Calculated properties

PbSn4S5 (I4/mmm, no. 139) by DFT-PBEsol => Hill shear modulus 31.81 GPa, Young's modulus (Voigt–Reuss–Hill average) 81.35 GPa, elastic stiffness constant C11 103.9 GPa, elastic stiffness constant C12 65.12 GPa, elastic stiffness constant C13 15.44 GPa, elastic stiffness constant C33 151.3 GPa
ZrSnS4 (P-4m2, no. 115) by DFT (LDA) => ΔHf -1.02 eV atom⁻¹
lithium iodate (LiIO3) (P63, no. 173) by DFT-PBEsol => lowest optical phonon frequency at Γ (imaginary shown as negative) 111.8 1/cm, average electronic part of the relative permittivity 4.080, directionally averaged long-wavelength refractive index 2.020, optical birefringence (extraordinary minus ordinary) -0.132 [expt.: electronic permittivity = 3.61 (in the basal plane, measured optical dielectric tensor), refractive index = 1.86 (single crystal), size of the birefringence = 0.1406 (α, single crystal, at 1060 nm)]
NbMo3Se8 (Pmm2), +3% uniaxial strain along [001], other dimensions held by r2SCAN+D3(BJ) => mean nearest-neighbour distance 2.545 Å, shortest center-to-vertex distance in the Nb coordination polyhedron 2.567 Å, longest Nb bond length in the first coordination shell 2.603 Å
In2PAs (F-43m), -1.6% biaxial strain in the (001) plane by AM05 => calculated energy band gap 0.15 eV
Hf2TiMoN4 (P4mm, no. 99), external pressure of 6 GPa by LAK => density of states within about 0.2 eV of the Fermi energy 0.453 states/eV per atom
In5SbSe9, two-dimensional (2D) nanosheet by HSE06@PBE (remark: doubtful) => ionization energy 5.79 eV
A15 trivanadium silicide (Pm-3n, no. 223), +0.5% (001) biaxial strain by DFT-r2SCAN => energy difference ΔE with respect to the unstrained lattice -0.134 meV/atom, mean in-plane normal stress in the tension-positive convention 0.516 GPa